Compound & Space group & System & Functional & Remark & Result & lab value \\
\hline
half-Heusler NbRuSb & F$\bar{4}$3m, cubic & - & rSCAN & - & atomic volume 19.4 Å³/atom & - \\
MgZrIrGa & F$\bar{4}$3m, cubic & - & DFT (PBEsol) & - & ΔH$_f$ -0.58 eV per atom & - \\
Al$_2$BP$_3$ & P3m1, trigonal & P = 1.5 GPa & PBE0 & - & computed band gap E$_g$ 2.41 eV & - \\
Mg$_2$Hg$_2$STe$_3$ & Pmm2, orthorhombic & - & r2SCAN-L & - & computed min. direct gap 0.658 eV & - \\
Sr2AlNbO6 & I4/m & - & hybrid DFT (HSE06) & doubtful; without LO-TO splitting & maximum zone-center phonon frequency (no LO-TO splitting) 863 1/cm & - \\
Pt$_2$NiPdSi$_2$ & P$\bar{4}$m2, tetragonal & - & PBEsol+DMFT & - & largest persistent d-electron local moment in the paramagnet 0.021 Bohr magnetons; largest unscreened (instantaneous) d-shell local moment 0.941 Bohr magnetons; m*/m$_{band}$ 1.068 & - \\
rhombohedral Sb & R$\bar{3}$m, rhombohedral & - & HSE12 & doubtful: the k-mesh, or the interpolation on it, may be too coarse & density of states N(E) averaged over approximately E$_F$ ± 0.2 eV 0.042 states/eV per atom & - \\
SrPdMnGe2 & F222 & - & OFR2 & - & net spin moment 0.66 Bohr magnetons per atom & - \\
VPd$_2$ & Immm, orthorhombic & - & hybrid DFT (HSE06) & - & atomic volume 14.0 Å³/atom & volume 14.18 Å³/atom (diffraction) \\
RbNaLi$_2$Se$_2$ & P4mm, tetragonal & - & DFT (r2SCAN) & - & atomic volume 24.7 Å³/atom & - \\
Ga7PAs6 & R3m & - & PET-OMat-S (machine-learned potential) & - & average lattice thermal conductivity at 300 K 23.34 W/(m·K); phonon thermal conductivity perpendicular to the c-axis at 300 K 25.25 W/(m·K); lattice thermal conductivity in the c direction at 300 K 19.51 W/(m·K); average κ$_L$ at 300 K (isotopically pure) 23.71 W/(m·K) & - \\
Al$_6$P$_2$AsSb$_3$ & P3m1, trigonal & +3% biaxial strain parallel to (11$\bar{2}$0), zero out-of-plane strain & DFT (r2SCAN) & - & E(ε) − E(0) 22.01 meV per atom; average of the two in-plane principal stresses (tension taken as positive) 4.380 GPa & - \\
Sc$_3$AsS$_2$ & C2/m, monoclinic & - & r2SCAN+rVV10 & - & atomic volume 18.4 Å³/atom & - \\
Zr$_4$Mo & I4/m, tetragonal & - & mBEEF & - & density of states N(E) averaged over approximately E$_F$ ± 0.2 eV 1.200 states/eV per atom & - \\
NaIr$_3$B & P6/mmm, hexagonal & - & PET-OMAD-S (machine-learned potential) & - & lowest ω$_{opt}$(Γ) (< 0 if imaginary) 43.19 1/cm & - \\
Fe$_2$Co$_3$Sn & P$\bar{3}$m1, trigonal & fixed Fe$_2$Co$_3$Ge cell & hybrid DFT (HSE06) & without LO-TO splitting & maximum zone-center phonon frequency (no LO-TO splitting) 339 1/cm & - \\
AlInPBi & Pmm2 & - & PET-MAD-S 1.6 (machine-learned potential) & - & lowest ω$_{opt}$(Γ) (< 0 if imaginary) 55.12 1/cm & - \\
Li$_2$ZnSnSe$_2$Te$_2$ & C2, monoclinic & - & PET-OMat-S (machine-learned potential) & - & lowest ω$_{opt}$(Γ) (< 0 if imaginary) 56.47 1/cm & - \\
Ba$_2$TaNbO$_7$ & Cm, monoclinic & - & SG4 & - & computed band gap E$_g$ 4.42 eV & - \\
GeSi$_3$ & I$\bar{4}$2d, tetragonal & - & hybrid DFT (HSE06) & without LO-TO splitting & maximum zone-center phonon frequency (no LO-TO splitting) 510 1/cm & Si0.75Ge0.25 (diamond-type random alloy, Fd-3m): highest zone-centre phonon 502 cm⁻¹ (film, 300 K, Raman scattering) \\
HfPt$_4$Se$_9$Te & P3m1, trigonal & - & GFN1-xTB (tight binding) & doubtful: it relaxed to a cell whose proportions differ from the given one's by over 8%; without LO-TO splitting & maximum zone-center phonon frequency (no LO-TO splitting) 196 1/cm & - \\
rocksalt BaO & Fm$\bar{3}$m, cubic & +0.8% axial strain in the [001] direction & DFT (PBEsol) & - & computed band gap E$_g$ 1.82 eV & unstrained BaO (Fm-3m): band gap 3.9 eV \\
InGa2Sb3 & C2221 & - & r2SCAN+rVV10 & doubtful: it includes the strain energy of another functional's geometry & ΔH$_f$ -0.19 eV per atom & - \\
SrAg$_2$Sn$_3$ & P6/mmm, hexagonal & - & MACE-MPA-0 (machine-learned potential) & without LO-TO splitting & maximum zone-center phonon frequency (no LO-TO splitting) 124 1/cm & - \\